Compound, Space group, System, Functional, Result, experimental value
B2 NiAl, Pm-3m, -, GGA-PBEsol, a-axis lattice constant 2.863 angstrom; density ρ 6.064 g/cm^3; nearest-neighbor distance averaged over all atoms 2.479 angstrom; shortest center-to-vertex distance in the Al coordination polyhedron 2.479 angstrom; largest Al–ligand distance in the first coordination shell 2.479 angstrom, "a = 2.881 Å (diffraction), density = 5.9 g/cm³ (B2, approximate)"
α-chromia, -, +0.75% uniaxial strain along [11-20], GGA-PBEsol, a-axis lattice constant 4.845 angstrom; cell parameter along the c axis 13.69 angstrom; density ρ 5.417 g/cm^3; nearest-neighbor distance averaged over all atoms 1.939 angstrom; shortest center-to-vertex distance in the O coordination polyhedron 1.939 angstrom; largest O–ligand distance in the first coordination shell 1.999 angstrom, "unstrained Cr2O3 (corundum, R-3c): a = 4.952, c = 13.599 Å, density = 5.21 g/cm³"
ordered Hf0.25Ti0.75O2, Cmmm, +0.75% biaxial strain in the (010) plane, GGA-PBEsol, a-axis lattice constant 6.600 angstrom; unit-cell parameter b 6.576 angstrom; cell parameter along the c axis 6.071 angstrom; density ρ 5.673 g/cm^3; nearest-neighbor distance averaged over all atoms 1.967 angstrom; shortest center-to-vertex distance in the O coordination polyhedron 1.951 angstrom, -
Al1 Ga1 In2 N6 Sc2, Pm, -1% biaxial strain in the (010) plane, GGA-PBE, a-axis lattice constant 5.482 angstrom; unit-cell parameter b 3.196 angstrom; cell parameter along the c axis 7.598 angstrom; density ρ 6.242 g/cm^3; nearest-neighbor distance averaged over all atoms 2.162 angstrom; shortest center-to-vertex distance in the Sc coordination polyhedron 2.162 angstrom, -
ordered Hf0.5Ti0.5Si, Cmmm, at 10 GPa, GGA-PBEsol, a-axis lattice constant 3.675 angstrom; unit-cell parameter b 4.242 angstrom; cell parameter along the c axis 7.490 angstrom; density ρ 8.037 g/cm^3; nearest-neighbor distance averaged over all atoms 2.590 angstrom; shortest center-to-vertex distance in the Si coordination polyhedron 2.555 angstrom, -
Al1 O6 Sc3, Cm, at 4 GPa, GGA-PBE, a-axis lattice constant 12.57 angstrom; unit-cell parameter b 3.225 angstrom; cell parameter along the c axis 5.881 angstrom; density ρ 3.615 g/cm^3; nearest-neighbor distance averaged over all atoms 1.921 angstrom; avg. 1NN shell distance (Sc site) 2.096 angstrom, -
hexagonal diamond silicon, P63/mmc, +1.5% biaxial strain in the (0001) plane, GGA-PBEsol, a-axis lattice constant 3.881 angstrom; cell parameter along the c axis 6.290 angstrom; density ρ 2.273 g/cm^3; nearest-neighbor distance averaged over all atoms 2.369 angstrom; shortest center-to-vertex distance in the Si coordination polyhedron 2.369 angstrom; largest Si–ligand distance in the first coordination shell 2.371 angstrom, "unstrained Si (diamond, Fd-3m): density = 2.329 g/cm³ (300 K); unstrained Si (δ, hP4, P63/mmc): a = 3.8, c = 6.28 Å (metastable, decompressed from β-Si)"
ordered InP0.5As0.5, P-4m2, +1.5% biaxial strain in the (001) plane, GGA-PBEsol, a-axis lattice constant 4.287 angstrom; cell parameter along the c axis 5.870 angstrom; density ρ 5.165 g/cm^3; nearest-neighbor distance averaged over all atoms 2.584 angstrom; shortest center-to-vertex distance in the P coordination polyhedron 2.570 angstrom; largest P–ligand distance in the first coordination shell 2.570 angstrom, -
RhCo3, Cmmm, -, GGA-PBE, a-axis lattice constant 5.148 angstrom; unit-cell parameter b 7.190 angstrom; cell parameter along the c axis 2.593 angstrom; density ρ 9.679 g/cm^3; nearest-neighbor distance averaged over all atoms 2.563 angstrom; shortest interatomic distance involving Rh 2.563 angstrom, -
N2 O1 Zr2, P21/m, +1.5% biaxial strain in the (001) plane, GGA-PBE, a-axis lattice constant 4.387 angstrom; unit-cell parameter b 3.530 angstrom; cell parameter along the c axis 8.671 angstrom; density ρ 5.715 g/cm^3; nearest-neighbor distance averaged over all atoms 2.104 angstrom; shortest center-to-vertex distance in the Zr coordination polyhedron 2.034 angstrom, -
Sb2 Se2 Te1, R-3m, -1% biaxial strain in the (0001) plane, PBE+D3(BJ), a-axis lattice constant 4.068 angstrom; cell parameter along the c axis 28.89 angstrom; density ρ 6.365 g/cm^3; nearest-neighbor distance averaged over all atoms 2.871 angstrom; shortest center-to-vertex distance in the Se coordination polyhedron 2.808 angstrom; largest Se–ligand distance in the first coordination shell 2.808 angstrom, "unstrained Sb2 Se2 Te1 (hexagonal, R-3m): a = 4.12, c = 29.5 Å (single crystal, approximate, end of single-phase solid solution range)"
ordered Si0.5Ge0.25Sn0.25, Cm, -3.6% uniaxial strain along [100], LDA, a-axis lattice constant 20.38 angstrom; unit-cell parameter b 4.019 angstrom; cell parameter along the c axis 7.108 angstrom; density ρ 4.467 g/cm^3; nearest-neighbor distance averaged over all atoms 2.405 angstrom; shortest center-to-vertex distance in the Ge coordination polyhedron 2.414 angstrom, -